Simulation summary

1. HfSi3O8 [C2/m]: revTPSS calculated E_g 3.58 eV
2. BaPbTi2O6 [P4/mmm], on the lattice of SrPbTi2O6: HSE03 calculated E_g 2.37 eV
3. Al2AsSb [P-4m2], P-4m2 ordering: HSE06@PBE calculated E_g 1.32 eV
4. NiFe [P-6m2]: LAK calculated E_g 0.00 eV
5. Mg2LaPt9 [R-3m]: LAK calculated E_g 0.00 eV
6. MoSTe [P63mc]: DFT-r2SCAN calculated E_g 0.45 eV
7. Cu [I4/mmm]: PBE+D3(BJ) calculated E_g 0.00 eV; vs lab value: Cu (phase not stated): band gap = 0 eV (a metal, no gap)
8. TiO2(B) [C2/m], +2.4% biaxial strain in the (010) plane: DFT-PBE calculated E_g 2.85 eV; vs lab value: TiO2 (TiO2 (B), C2/m): band gap = 3.0 eV (n-type)
9. MgZnO2 [P3m1], +1% (0001) biaxial strain: GW (G0W0 from PBE) calculated E_g 3.38 eV; vs lab value: MgZnO2 (alloy, P63mc): band gap = 4.5 eV (film)
10. GaBAsSb [Pmm2], uniaxial strain ∥ [100]: -1.5%: AM05 calculated E_g 0.00 eV
11. In2GaSb3 [Cc], -1% (010) biaxial strain: DFT-PBE calculated E_g 0.00 eV
12. Ca2Sc2CAs2 [P-6m2]: DFT-PBE calculated E_g 0.00 eV